Formula & Space group & System & experimental value & Functional & Remark & Room-temperature resistivity [μΩ cm] \\
\hline
Li2IrSb & F-43m & - & - & r2SCAN meta-GGA & - & 18.2 \\
ZrMoN2 & Amm2 & - & - & r2SCAN meta-GGA & doubtful & 44.6 \\
TiW$_{2}$CN$_{2}$ & Cm & - & - & r2SCAN meta-GGA & doubtful & 23.2 \\
AuCu$_{2}$Zn & I4/mmm & - & - & GGA-PBEsol & - & 4.0 \\
WIr$_{2}$ & Cmcm & - & - & GGA-PBEsol & - & 20.6 \\
TaMoIrPt & Pmmm & - & - & GGA-PBEsol & - & 8.8 \\
Ca$_{2}$AlSi & Amm2 & at the lattice parameters of Ca$_{2}$GaSi & - & r2SCAN meta-GGA & - & 34.5 \\
BaPdAlSi2 & I-4m2 & - & - & GGA-PBEsol & - & 25.2 \\
rock-salt TaC & - & (110)-plane biaxial strain: +0.8% & unstrained TaC (Fm-3m): resistivity = 25 μΩ cm (298 K) & GGA-PBEsol & - & 16.1 \\
Pd4Au3Al & I4/mmm & - & - & GGA-PBEsol & - & 6.0 \\
Sc3TiN4 & Cmmm & - & - & GGA-PBEsol & - & 13.2 \\
Zr3IrGa5 & P-62m & - & - & r2SCAN meta-GGA & - & 51.4 \\
NiAl$_{2}$ & Fm$\bar{3}$m & - & - & GGA-PBEsol & - & 5.1 \\
Zr3Ti3Sn2Si & P-62m & - & - & r2SCAN meta-GGA & doubtful & 65.9 \\
PtNiCuAl$_{3}$ & P4mm & - & - & r2SCAN meta-GGA & - & 12.1 \\
CuSn$_{2}$ & Fm$\bar{3}$m & - & - & GGA-PBEsol & - & 7.0 \\
TaNb$_{2}$Ti$_{2}$N$_{5}$ & P3m1 & - & - & r2SCAN meta-GGA & - & 64.9 \\
V$_{4}$ZnC$_{2}$S & P$\bar{6}$m2 & - & - & r2SCAN meta-GGA & - & 51.0 \\
BaScSn & P4/nmm & - & - & GGA-PBEsol & - & 83.9 \\
Lu$_{2}$NiZn & Fm$\bar{3}$m & - & - & GGA-PBEsol & doubtful: two programs disagree under PBEsol & 20.6 \\
Nb$_{2}$WVC$_{4}$ & P3m1 & - & - & r2SCAN meta-GGA & doubtful & 105.7 \\
NbNiGe & I4/mmm & - & - & r2SCAN meta-GGA & - & 39.6 \\
W2V2Ge3Si5 & P4mm & - & - & GGA-PBEsol & - & 17.1 \\
Pd$_{5}$Ga & P$\bar{6}$2m & - & - & r2SCAN meta-GGA & - & 13.6 \\
Hf2InC & R-3m & - & Hf2InC (P63/mmc): resistivity = 20 μΩ cm (polycrystal, 295 K) & GGA-PBEsol & - & 12.3 \\
NbRuSi & I4mm & - & - & r2SCAN meta-GGA & - & 44.9 \\
ordered TiIn$_{0.5}$Al$_{0.5}$ & P4/mmm & - & - & r2SCAN meta-GGA & - & 19.6 \\
ZrWN & Imma & at the lattice parameters of TiWN & - & r2SCAN meta-GGA & - & 18.4 \\
Hf$_{2}$Zr$_{2}$CN$_{3}$ & Pmm2 & - & - & r2SCAN meta-GGA & - & 16.0 \\
Hf$_{2}$ZrPt & P4/mmm & - & - & GGA-PBEsol & doubtful & 35.6 \\
BaScO$_{3}$ & Pm$\bar{3}$m & - & - & GGA-PBEsol & - & 47.8 \\
TiRuAuPt & Pmmm & - & - & GGA-PBEsol & - & 23.1 \\